Simulation summary

r2SCAN+rVV10, Reuss's bound at 300 K run on fluorite-type strontium dichloride (#225) finished: incompressibility = 37 GPa [experimental value: bulk modulus 36.2 GPa]
HSE06+D3 run on α-dilanthanum trisulfide finished: a-axis length = 7.463 Å, unit-cell parameter b = 4.099 Å, c = 15.607 Å [experimental value: a = 7.66, b = 4.22, c = 15.95 Å (diffraction, on the paper's own axes)]
r2SCAN0 run on antifluorite dipotassium monosulfide, geometry: r2SCAN-rVV10 finished: calculated E_g (direct) = 4.43 eV
r2SCANh run on K2Sn2S5 (#15) finished: volume = 27 Å^3/atom
RPBE run on CsCl-type thallium monobromide finished: high-frequency dielectric constant ε_∞ = 4.93 [experimental value: electronic permittivity 5.64 (low temperature)]
rVV10 run on monoclinic Cu6Sn5 finished: a-axis length = 11.222 Å, unit-cell parameter b = 7.442 Å, c = 10.058 Å, β = 98.58 ° [experimental value: a = 11.022, b = 7.282, c = 9.827 Å (on the paper's own axes)]
r2SCAN+rVV10 run on rubidium iron molybdate (#164) finished: volume = 17 Å^3/atom
PBEsol with its own U and V run on MgFe2O4 (Imma), on the r2SCAN+U structure finished: spin magnetic moment of Fe = 3.88 μ_B [experimental value: MgFe2O4 (spinel, Fd-3m): ordered moment 2.48 μB (for Fe, Fe3+ on octahedral B site, 14 mol% Mg on A sites, neutron diffraction)]